Computed values

formula	functional	remark	maximum zone-center phonon frequency (no LO-TO splitting) [cm-1]	experiment
xenotime ErPO<sub>4</sub>	r2SCAN+rVV10	without LO-TO splitting	1071	highest zone-centre phonon = 1060 cm⁻¹ (single crystal, 295 K, polarised Raman scattering)